| Crystal | Space group | Case | Functional | Remark | Average electron effective mass [m0] | experiment |
|---|---|---|---|---|---|---|
| rhombohedral SbTaC$_2$ | R3m, #160 | - | DFT (LDA) | - | 0.51 | - |
| double perovskite Cs2AgInF6 | Fm-3m | -1.5% uniaxial strain along [001] | DFT-PBEsol | - | 0.42 | - |
| tetragonal ordered ZnS$_{0.5}$Se$_{0.5}$ | P$\bar{4}$m2, #115 | ε$_{biax}$ = +1.5% in the (110) plane | GLLB-SC | - | 0.15 | - |
| orthorhombic ordered GeS$_{0.5}$Se$_{0.5}$ | Pmn2$_1$, #31 | - | DFT-r2SCAN | - | 0.28 | - |
| tetragonal ordered PbZr$_{0.5}$Ti$_{0.5}$O$_3$ | P4mm, #99 | ε$_{biax}$ = -2% in the (001) plane | DFT-PBEsol | doubtful | 0.83 | - |
| monoclinic Na$_2$H$_3$CO$_4$F | P2$_1$/m, #11 | ε$_{biax}$ = +1% in the (010) plane | DFT-PBEsol | - | 0.59 | - |
| thortveitite-type In2Ge2O7 | C2/m | +1.2% biaxial strain in the (010) plane | DFT-PBE | - | 0.22 | - |
| monoclinic WAs$_2$O$_7$ | P2$_1$/c, #14 | ε$_{biax}$ = +0.8% in the (010) plane | DFT-PBE | - | 1.05 | - |
| θ-Al$_2$O$_3$ | - | (001)-plane biaxial strain: +1.6%, cell clamped out of plane | DFT-PBE | - | 0.36 | - |
| rhombohedral VLiF$_3$ | R$\bar{3}$, #148 | ε$_{biax}$ = -0.5% in the (0001) plane | DFT-PBEsol | doubtful | 4.57 | - |
| ordered WS$_{0.5}$Se$_{1.5}$ | - | 2D sheet | GFN1-xTB (tight binding) | - | 0.46 | - |
| AsPN2Cl4 | Cm | - | PBE+D3(BJ) | doubtful | 3.14 | - |
| orthorhombic ordered Ge$_{0.5}$Si$_{0.5}$O$_2$ | Fmmm, #69 | - | DFT-PBE | - | 0.53 | - |
| monoclinic ordered Ge$_{0.3}$Si$_{0.7}$ | Cm, #8 | - | GFN1-xTB (tight binding) | - | 0.33 | - |
| ordered chalcopyrite SnZnP$_2$ | - | - | revPBE+D3(BJ) | - | 0.09 | - |
| tetragonal ZnBa$_3$P$_2$S | P4/mmm, #123 | - | PBE+D3(BJ) | - | 0.39 | - |
| rhombohedral ZnGaInO$_4$ | R3m, #160 | (0001)-plane biaxial strain: +1.5%, cell clamped out of plane | DFT-PBE | - | 0.17 | unstrained ZnGaInO4 (R-3m): electron mass 0.2 m_e (Seebeck coefficient against carrier density) |
| tetragonal Ba$_2$S$_3$ | I4$_1$md, #109 | [001] axis strained uniaxially by +4.5% | WC | - | 0.60 | - |
| MoSnS$_4$ | - | 2D sheet | DFT-PBE | doubtful: the gap is so narrow that the bands may be inverted | 0.85 | - |
| orthorhombic Sn$_2$HfBa$_3$O$_9$ | Cmmm, #65 | - | LAK | - | 0.32 | - |
| SnGeSe2 | Pmc21 | - | DFT (LDA) | doubtful | 0.24 | - |
| tetragonal ordered Ba$_{0.5}$Sr$_{0.5}$TiO$_3$ | P4/mmm, #123 | using the BaSrZr$_2$O$_6$ cell parameters | DFT-PBEsol | doubtful | 0.65 | - |
| β-K$_2$CO$_3$ | - | - | rev-vdW-DF2 | - | 0.60 | - |
| monoclinic TiSiO$_4$ | P2, #3 | at a pressure of 5 GPa | DFT-r2SCAN | doubtful | 3.05 | - |
| trigonal Cd$_6$S$_5$Se | P3m1, #156 | - | DFT-PBEsol | - | 0.10 | - |
| zircon-type VLuO$_4$ | - | - | DFT-PBEsol | - | 1.12 | - |
| WMo3O12 | Pm | - | vdW-DF-cx | - | 0.93 | - |
| monoclinic ordered Si$_{1.5}$Ge$_{1.5}$N$_4$ | Pm, #6 | ε$_{biax}$ = +0.5% in the (001) plane | DFT-PBE | - | 0.37 | - |
| monoclinic ordered W$_{0.75}$Mo$_{0.25}$SSe | Pm, #6 | [010] axis strained uniaxially by -1.5% | PBE+D3(BJ) | doubtful | 0.60 | - |
| monoclinic ordered LiGa$_{0.5}$Al$_{0.5}$O$_2$ | C2/m, #12 | - | DFT-PBEsol | - | 0.47 | - |
| tetragonal SnScSe$_2$I | I$\bar{4}$m2, #119 | - | DFT (LDA) | - | 0.18 | - |
| LiNbO3-type ZnTiO3 | R3c | +1% uniaxial strain along [1-100] | DFT-PBE | doubtful | 2.11 | - |